Calculated properties

With DFT-r2SCAN, we obtain for monoclinic calcium zinc hafnium oxide (Ca₇ZnHf₁₂O₃₂) [Cm] a density of 6.82 g/cm³, an energy above competing phases of 86 meV/atom and a cohesive energy of 7.06 eV/atom.
With DFT-r2SCAN, we obtain for trigonal cesium platinum carbide (Cs₂PtC₂) [P3̄m1] a formation energy of -0.18 eV per atom.
With QSGW, we obtain for In2GeSe [I-42d] a least direct gap by QSGW of 0.49 eV.
Calculations on orthorhombic Cu₈GeS₆ with DFT-HSE06 yield a volume of 16.2 Å³ per atom. As measured, it has a volume of 16.15 Å³/atom (293 K, diffraction).
With DFT-r2SCAN, we obtain for monoclinic Cu₁₂RuO₄(PO₄)₃ [Cm] a density of 5.53 g/cm³, an energy above competing phases of 137 meV/atom and a cohesive energy of 4.48 eV/atom.
With r2SCAN+rVV10, we obtain for the (100) surface of Zn3Al2Te6 [P1] a surface energy of 0.49 J/m².
With DD-RSH-CAM with spin-orbit coupling, we obtain for rhombohedral cadmium zinc telluride (Cd₄ZnTe₅) [R3m] a computed excess of the least direct gap over the band gap by DD-RSH-CAM of 0.00 eV.
Calculations on a (113)-oriented orthorhombic W-Mo compound WMo surface [Cmmm] with DFT-PBEsol yield a surface energy of 3.51 J/m².
Calculations on the point defect V_O (q = 0) in foordite (tin niobate) (O-rich) with DFT-r2SCAN yield a formation energy of 5.19 eV.
With DFT-r2SCAN, we obtain for tetragonal niobium boride (Nb₃B₂) [P4/mbm] a volume of 12.7 Å³ per atom.
Calculations on alpha′-gallium(III) sulfide [Cc] with r2SCAN, without spin-orbit coupling, at 300 K yield a density-of-states mass of the electrons of 0.30 mₑ and a density-of-states mass of the holes of 3.13 mₑ.
With r2SCAN+rVV10, we obtain for Fe3Ni2N [P4132] a net magnetic moment of 1.57 μB per atom.
With r2SCAN+rVV10, against HSE06's band edges, we obtain for the point defect Mn_Cu in tetragonal copper indium aluminum telluride (Cu₂InAlTe₄) [I4̄] a defect's donor level, below the conduction-band bottom of 0.16 eV, a defect's deepest level, from the nearer band edge of 0.16 eV, a peak of the defect's emission of 1.31 eV and a defect's classical barrier to capture of 5.24 eV.
Calculations on hexagonal V₂CAs [P6₃/mmc] with DFT-r2SCAN yield a bulk modulus of 216 GPa.
Calculations on tetragonal Zr₃GeO₈ [I4̄2m] (compare: mixture) with PBEsol against the same mixture relaxed again yield an energy in PBEsol above the mixture of its competing phases of 2 meV per atom.
With r2SCAN, against HSE06's band edges, we obtain for the point defect Mn_Ga in monoclinic gallium aluminum nitride (GaAl₃N₄) [Pm] a defect's donor level, below the conduction-band bottom of 3.07 eV, a defect's acceptor level, above the valence-band top of 2.58 eV, a defect's deepest level, from the nearer band edge of 2.35 eV, a peak of the defect's emission of 1.95 eV and a defect's classical barrier to capture of 1.51 eV.